Simulation summary

ZnAg<sub>2</sub>SiTe<sub>3</sub>S in P1, #1 was studied in PBEsol, where its density equals 5.670 g/cm3, its average nearest-neighbor distance ⟨d<sub>NN</sub>⟩ equals 2.417 Å, its cell length a equals 6.031 Å, its unit-cell edge length b equals 6.137 Å, its c lattice constant equals 7.070 Å and its Zn-site bond distance averaged over the first neighbor shell equals 2.349 Å.
Within r2SCAN, AuCuO in P21/m is found to have a density of 10.13 g/cm3, an average nearest-neighbor distance ⟨d<sub>NN</sub>⟩ of 1.917 Å, a cell length a of 4.523 Å, a unit-cell edge length b of 6.457 Å, a c lattice constant of 6.235 Å and a conventional-cell β of 95.00 degrees.
Within r2SCAN, B<sub>5</sub>AlN<sub>4</sub>P<sub>2</sub> in R3, #146 is found to have a density of 3.076 g/cm3, an average nearest-neighbor distance ⟨d<sub>NN</sub>⟩ of 1.623 Å, a cell length a of 4.948 Å, a c lattice constant of 15.20 Å and a ⟨d<sub>NN</sub>⟩ (B site, 4-fold coordination) of 1.769 Å.
Au<sub>2</sub>CdGeS<sub>4</sub> in Pmn2<sub>1</sub>, #31 was studied in r2SCAN, where its density equals 6.284 g/cm3, its average nearest-neighbor distance ⟨d<sub>NN</sub>⟩ equals 2.298 Å, its cell length a equals 7.870 Å, its unit-cell edge length b equals 7.210 Å, its c lattice constant equals 6.587 Å and its ⟨d<sub>NN</sub>⟩ (Cd site, 4-fold coordination) equals 2.636 Å.
When SrSb2O6 (P-31m) is measured, a = 5.272, c = 5.366 Å (294 K, diffraction). Within PBEsol, rosiaite-type strontium metaantimonate is found to have a density of 5.412 g/cm3, an average nearest-neighbor distance ⟨d<sub>NN</sub>⟩ of 2.066 Å, a cell length a of 5.304 Å, a c lattice constant of 5.378 Å and a ⟨d<sub>NN</sub>⟩ (Sr site, 6-fold coordination) of 2.540 Å.
Within r2SCAN, SrPtSn intermetallic in P2<sub>1</sub>3, #198 is found to have a density of 7.801 g/cm3, an average nearest-neighbor distance ⟨d<sub>NN</sub>⟩ of 2.811 Å, a cell length a of 6.992 Å and a ⟨d<sub>NN</sub>⟩ (Sn site, 3-fold coordination) of 2.578 Å.
barium lanthanum titanium nitride (BaLaTi<sub>2</sub>N<sub>5</sub>) in P4/mmm, #123 was studied in r2SCAN, where its density equals 5.702 g/cm3, its average nearest-neighbor distance ⟨d<sub>NN</sub>⟩ equals 2.146 Å, its cell length a equals 3.976 Å, its c lattice constant equals 8.141 Å and its ⟨d<sub>NN</sub>⟩ (N site, 2-fold coordination) equals 2.019 Å.
Within PBEsol, Ru2ZnGa in I4/mmm is found to have a density of 10.18 g/cm3, an average nearest-neighbor distance ⟨d<sub>NN</sub>⟩ of 2.567 Å, a cell length a of 3.628 Å, a c lattice constant of 16.73 Å and a ⟨d<sub>NN</sub>⟩ (Ru site, 12-fold coordination) of 2.685 Å.
Ba<sub>2</sub>PbTeO<sub>6</sub> in C2/m, #12 was studied in HSE06, where its density equals 7.250 g/cm3, its cell length a equals 10.51 Å, its unit-cell edge length b equals 6.064 Å, its c lattice constant equals 6.182 Å and its conventional-cell β equals 124.9 degrees.
Hf2MoSe4Te2 in P-6m2 was studied in r2SCAN+rVV10, where its density equals 7.254 g/cm3, its average nearest-neighbor distance ⟨d<sub>NN</sub>⟩ equals 2.696 Å, its cell length a equals 3.620 Å, its c lattice constant equals 20.65 Å and its ⟨d<sub>NN</sub>⟩ (Hf site, 6-fold coordination) equals 2.676 Å.
Within r2SCAN, L12-ordered CoPt<sub>3</sub> (-1.5% uniaxial strain parallel to [110]) is found to have a density of 18.53 g/cm3, an average nearest-neighbor distance ⟨d<sub>NN</sub>⟩ of 2.697 Å, a minimum distance from Co to its nearest neighbors of 2.697 Å, a longest center-to-vertex distance in the Co coordination polyhedron of 2.745 Å and an average Poisson strain of 0.705 %.
Within PBEsol, manganese arsenide (Mn<sub>3</sub>As) in Pm-3n, #223 is found to have a density of 8.855 g/cm3, an average nearest-neighbor distance ⟨d<sub>NN</sub>⟩ of 2.306 Å, a cell length a of 4.480 Å and a ⟨d<sub>NN</sub>⟩ (Mn site, 14-fold coordination) of 2.603 Å.
SrAg<sub>2</sub>Ga<sub>3</sub> intermetallic in P6/mmm, #191 was studied in r2SCAN, where its density equals 7.048 g/cm3, its average nearest-neighbor distance ⟨d<sub>NN</sub>⟩ equals 2.828 Å, its cell length a equals 5.605 Å, its c lattice constant equals 4.438 Å and its ⟨d<sub>NN</sub>⟩ (Ga site, 8-fold coordination) equals 2.774 Å.
Sc<sub>4</sub>NiPt<sub>3</sub>Cu<sub>4</sub>Sn<sub>4</sub> in P-43m, #215 ((001) in-plane biaxial strain of +3%) was studied in r2SCAN, where its density equals 9.569 g/cm3, its average nearest-neighbor distance ⟨d<sub>NN</sub>⟩ equals 2.769 Å, its minimum distance from Sc to its nearest neighbors equals 2.779 Å, its longest center-to-vertex distance in the Sc coordination polyhedron equals 3.380 Å and its relative change in the (001) interplanar spacing equals -4.718 %.
Within r2SCAN, Hf<sub>4</sub>Pd<sub>2</sub>AgAu<sub>5</sub> intermetallic in I4mm, #107 (I4mm atomic arrangement with 50% mixed pairs) is found to have a density of 15.66 g/cm3, an average nearest-neighbor distance ⟨d<sub>NN</sub>⟩ of 2.833 Å, a cell length a of 4.969 Å and a c lattice constant of 17.35 Å.
Ir3Pd5 in C2/c was studied in r2SCAN, where its density equals 15.65 g/cm3, its average nearest-neighbor distance ⟨d<sub>NN</sub>⟩ equals 2.683 Å, its cell length a equals 10.56 Å, its unit-cell edge length b equals 9.483 Å, its c lattice constant equals 5.314 Å and its conventional-cell β equals 117.9 degrees.
Experiment gives VO2 (P42/mnm) a density of 4.65 g/cm³ (C4 (rutile type)) and a = 4.54 Å (rutile, X-ray diffraction). Within r2SCAN, vanadium dioxide(R) is found to have a density of 4.721 g/cm3, an average nearest-neighbor distance ⟨d<sub>NN</sub>⟩ of 1.910 Å, a cell length a of 4.540 Å, a c lattice constant of 2.830 Å and a ⟨d<sub>NN</sub>⟩ (V site, 6-fold coordination) of 1.916 Å.
LaHf in Pm-3m was studied in r2SCAN, where its density equals 9.424 g/cm3, its average nearest-neighbor distance ⟨d<sub>NN</sub>⟩ equals 3.312 Å, its cell length a equals 3.824 Å and its ⟨d<sub>NN</sub>⟩ (Hf site, 8-fold coordination) equals 3.312 Å.
YScIn2N4 in I-4m2 was studied in HSE06, where its density equals 6.817 g/cm3, its average nearest-neighbor distance ⟨d<sub>NN</sub>⟩ equals 2.272 Å, its cell length a equals 4.711 Å, its c lattice constant equals 9.208 Å and its ⟨d<sub>NN</sub>⟩ (In site, 2-fold coordination) equals 2.308 Å.
titanium nickel boride (TiNi<sub>2</sub>B<sub>4</sub>) in Immm, #71 was studied in PBEsol, where its density equals 6.105 g/cm3, its average nearest-neighbor distance ⟨d<sub>NN</sub>⟩ equals 1.915 Å, its cell length a equals 2.981 Å, its unit-cell edge length b equals 3.075 Å, its c lattice constant equals 12.37 Å and its ⟨d<sub>NN</sub>⟩ (Ni site, 7-fold coordination) equals 2.163 Å.
L21 Co<sub>2</sub>MnGa (-1.6% uniaxial strain parallel to [110]) was studied in PBEsol, where its density equals 9.065 g/cm3, its average nearest-neighbor distance ⟨d<sub>NN</sub>⟩ equals 2.425 Å, its minimum distance from Ga to its nearest neighbors equals 2.425 Å, its longest center-to-vertex distance in the Ga coordination polyhedron equals 2.444 Å and its average Poisson strain equals 0.525 %.
molybdenum iridium germanide (Mo<sub>2</sub>IrGe<sub>2</sub>) in P4/mbm, #127 was studied in r2SCAN, where its density equals 11.57 g/cm3, its average nearest-neighbor distance ⟨d<sub>NN</sub>⟩ equals 2.483 Å, its cell length a equals 6.203 Å, its c lattice constant equals 3.948 Å and its ⟨d<sub>NN</sub>⟩ (Mo site, 15-fold coordination) equals 2.956 Å.
Ag<sub>2</sub>CdSiS<sub>3</sub>Te in P1, #1 was studied in HSE06, where its density equals 4.874 g/cm3 and its average nearest-neighbor distance ⟨d<sub>NN</sub>⟩ equals 2.339 Å.
NbTa in Cmmm was studied in r2SCAN, where its density equals 12.60 g/cm3, its average nearest-neighbor distance ⟨d<sub>NN</sub>⟩ equals 2.857 Å, its cell length a equals 3.304 Å, its unit-cell edge length b equals 4.662 Å, its c lattice constant equals 4.686 Å and its ⟨d<sub>NN</sub>⟩ (Ta site, 8-fold coordination) equals 2.862 Å.
Within PBEsol, ordered GeS<sub>0.5</sub>Te<sub>0.5</sub> in Pmc2<sub>1</sub>, #26 is found to have a density of 4.360 g/cm3, an average nearest-neighbor distance ⟨d<sub>NN</sub>⟩ of 2.526 Å, a cell length a of 3.822 Å, a unit-cell edge length b of 10.30 Å, a c lattice constant of 5.897 Å and a ⟨d<sub>NN</sub>⟩ (Ge site, 4-fold coordination) of 2.779 Å.
vanadium molybdenum phosphide (VMoP<sub>2</sub>) in P-6m2, #187 was studied in r2SCAN, where its density equals 6.254 g/cm3, its average nearest-neighbor distance ⟨d<sub>NN</sub>⟩ equals 2.407 Å, its cell length a equals 3.186 Å and its c lattice constant equals 25.23 Å.
Within HSE06, Sr<sub>2</sub>Ca<sub>2</sub>Sb<sub>2</sub>Se in I4/mmm, #139 is found to have a density of 3.928 g/cm3, an average nearest-neighbor distance ⟨d<sub>NN</sub>⟩ of 2.964 Å, a cell length a of 5.324 Å, a c lattice constant of 17.23 Å and a Sr-site bond distance averaged over the first neighbor shell of 3.080 Å.
Within r2SCAN, calcium titanium oxide (CaTi<sub>2</sub>O<sub>5</sub>) in P-1, #2 is found to have a density of 3.617 g/cm3, an average nearest-neighbor distance ⟨d<sub>NN</sub>⟩ of 1.898 Å, a cell length a of 5.459 Å, a unit-cell edge length b of 5.796 Å, a c lattice constant of 7.165 Å and a Ti-site bond distance averaged over the first neighbor shell of 1.908 Å.
Sr<sub>3</sub>Sb<sub>2</sub>P in P-62m, #189 was studied in r2SCAN, where its density equals 4.321 g/cm3, its average nearest-neighbor distance ⟨d<sub>NN</sub>⟩ equals 2.955 Å, its cell length a equals 8.604 Å, its c lattice constant equals 6.442 Å and its ⟨d<sub>NN</sub>⟩ (Sr site, 6-fold coordination) equals 3.308 Å.
sodium terbium oxide (NaTbO<sub>2</sub>) in Imma, #74 was studied in PBEsol, where its density equals 6.643 g/cm3, its average nearest-neighbor distance ⟨d<sub>NN</sub>⟩ equals 2.303 Å, its cell length a equals 6.687 Å, its unit-cell edge length b equals 9.650 Å and its c lattice constant equals 6.629 Å.
Within r2SCAN, GaAl<sub>2</sub>Bi<sub>3</sub> intermetallic in P3m1, #156 is found to have a density of 6.457 g/cm3, an average nearest-neighbor distance ⟨d<sub>NN</sub>⟩ of 2.752 Å, a cell length a of 4.500 Å, a c lattice constant of 22.02 Å and a ⟨d<sub>NN</sub>⟩ (Bi site, 4-fold coordination) of 2.754 Å.
vanadium tin iridium sulfide (VSnIrS<sub>6</sub>) in Cm, #8 was studied in r2SCAN+D3(BJ), where its density equals 5.252 g/cm3, its average nearest-neighbor distance ⟨d<sub>NN</sub>⟩ equals 2.370 Å, its cell length a equals 13.08 Å, its unit-cell edge length b equals 3.481 Å, its c lattice constant equals 8.056 Å and its conventional-cell β equals 107.2 degrees.